compound; symmetry; theory; volume [Å³ per atom]; experiment
tetragonal LiAgO; I4/mmm, No. 139; r2SCAN meta-GGA; 13.2; -
orthorhombic MgZn2Se3; Cmc2_1, No. 36; HSEsol; 23.5; -
monoclinic aluminum telluride; Cc, No. 9; r²SCAN+rVV10; 31.9; -
tetragonal Zr2ZnSb3; P-4m2, No. 115; r²SCAN+rVV10; 22.3; -
monoclinic Cu2CdSiTeS3; Cm, No. 8; r²SCAN+rVV10; 20.8; -
orthorhombic ordered SiSe0.75S0.25; Pmn2_1, No. 31; r²SCAN+rVV10; 20.5; -
ZrIn; P4/mmm; r2SCAN meta-GGA; 21.9; -
tetragonal indium; I4/mmm, No. 139; GGA-PBEsol; 25.6; volume 25.49 Å³/atom (diffraction)
monoclinic strontium orthosilicate; -; HSE06 hybrid DFT; 14.1; -
CuS2; Pnnm; r2SCAN meta-GGA; 16.4; CuS2 (P21): volume 15.50 Å³/atom (293 K, diffraction)
monoclinic cobalt diantimonide; -; r²SCAN+rVV10; 19.8; -
trigonal PbSn3O8; P3_221, No. 154; r2SCAN meta-GGA; 16.6; -
rock-salt CaTe; Fm-3m; r²SCAN+rVV10; 32.0; volume 31.93 Å³/atom (diffraction)
Ac2Ga2Te; R-3m; r²SCAN+D4; 30.3; -
betaII-lithium iron silicate; -; r2SCAN meta-GGA; 10.2; volume 10.44 Å³/atom (diffraction)
tetragonal MoCr4; I4/m, No. 87; r2SCAN meta-GGA; 13.5; -
cubic Pb2ScTaO6; Fm-3m; HSE06 hybrid DFT; 13.4; -
orthorhombic AlTi2O5; Cmcm, No. 63; r²SCAN+U; 10.9; -
Gd2Hf2O7; Fd-3m; r2SCAN meta-GGA; 13.3; -
monoclinic Ca2YNbO6; P2_1/c, No. 14; r²SCANh; 13.0; -
SiAs4Se8; F-43m; r²SCAN+rVV10; 25.0; -
hexagonal Al4SiC4; P6_3mc, No. 186; HSE06 hybrid DFT; 11.2; volume 11.20 Å³/atom (298 K, diffraction)
Mg5VO6; C2/m; r²SCAN+U; 9.5; -
orthorhombic Dy3CS2; Immm, No. 71; r2SCAN meta-GGA; 19.6; -